First-principles data

* yttrium scandium oxide YScO3 (R-3c, No. 167), 1.5 GPa: MACE-MPA-0 (machine-learned potential) volume 12.6 Å³/atom
* Al5PAs4 (R3m, No. 160), -1% (0001) biaxial strain: DFT-PBEsol volume 22.1 Å³/atom
* PtBi4 intermetallic (P4/nbm, No. 125), [110]–[001] shear strain: +3.6%: DFT-PBE mean distance to the nearest neighbour 2.950 Å, shortest distance from Pt to its first shell of neighbours 2.945 Å, longest distance from Pt to its first shell of neighbours 2.970 Å
* Cs2VOF5 (Cmcm, No. 63): DFT-r2SCAN net magnetic moment 0.00 μB/atom
* RuNiAl2 intermetallic (P4/mmm, No. 123), 6 GPa: MACE-MPA-0 (machine-learned potential) volume 12.5 Å³/atom
* indium iron oxide InFeO3 (Pm-3m, No. 221): DFT-PBEsol calculated band gap 0.00 eV
* gallium aluminum nitride Ga3AlN4 (P3m1, No. 156): GW (G0W0 from PBE) calculated band gap 3.33 eV; vs lab value: Ga3AlN4 (alloy, P63mc): band gap 3.95 eV (film, 106 nm, 300 K, spectroscopic ellipsometry)
* Ga3Al3NAs5 (Pm, No. 6), uniaxially strained by +1.2% along [001]: GFN1-xTB (tight binding) energy relative to the unstrained cell 0.825 meV/atom, uniaxial stress, positive in tension 1.059 GPa